Simulation summary

We ran PBE on V₃Mn₂Ga₆ intermetallic in No. 59 and found that its largest spin moment on one atom is 2.450 μB.
When CrFeGa₂ intermetallic in No. 123 (+2.4% strain applied along the [110] axis) is calculated with MACE-MPA-0 (machine-learned potential), the energy relative to the unstrained cell is 3.339 meV/atom and the uniaxial stress, positive in tension is 3.249 GPa.
When Ga₃N₂P in No. 44 is calculated with r2SCAN, the calculated band gap is 0.55 eV.
We ran SevenNet-l3i5 (machine-learned potential) on indium scandium oxide (In₃ScO₆) in No. 146 and found that its volume is 12.9 Å³ per atom.
We ran MACE-MPA-0 (machine-learned potential) on GaAl₂ intermetallic in No. 164 (+4.5% [11̄00]/[0001] shear strain) and found that its energy relative to the unstrained cell is -0.918 meV/atom and its shear stress is 0.064 GPa.
When chromium manganese oxide (CrMn₃O₆) in No. 146 is calculated with BLYP, the formation energy is -1.93 eV per atom.
In experiments on GeS (Pnma), the volume is 20.48 Å³/atom (diffraction). We ran r2SCAN on rocksalt germanium monosulfide in No. 225 and found that its volume is 19.6 Å³ per atom.
We ran PBE on a freestanding sheet of aluminum phosphide (AlP) and found that its mean distance to the nearest neighbour is 2.274 Å, its height between the outermost atoms is 0.000 Å, its lattice constant a is 3.938 Å and its mean distance from the P site to its 3 nearest neighbours is 2.274 Å.
When Ti2ZrCN2 in I4/mmm (-3% biaxial strain in the (110) plane) is calculated with SevenNet-0 (machine-learned potential), the volume is 10.5 Å³ per atom.
When ordered ScIn₀.₅Al₀.₅O₃ in No. 146 ((0001) in-plane biaxial strain of +2%) is calculated with BLYP, the calculated band gap is 3.73 eV.
We ran PBE on iridium selenide (Ir₃Se₈) in No. 148 and found that its volume is 20.3 Å³ per atom.
When lithium silver bismuth oxide (LiAgBi₂O₆) in No. 155 is calculated with PBEsol, the formation energy is -0.94 eV per atom.
When PtNi4CuAl6 in Pm (+1.5% uniaxial strain along [010]) is calculated with PBE, the volume is 12.8 Å³ per atom.
We ran PBE0@PBE on GeSiC2 in P-6m2 (P-6m2 order with 50% unlike pairs) and found that its calculated band gap is 2.86 eV.
When praseodymium manganese germanide (Pr₂Mn₃Ge) in No. 40 is calculated with PBE, the volume is 19.4 Å³ per atom.
When BaS2 (C2/c) is measured, the highest zone-centre phonon is 474 cm⁻¹ (nanostructure, Raman). When BaS2 in Cmcm is calculated with PBEsol (remark: without LO-TO splitting), the highest zone-center phonon is 464 cm⁻¹.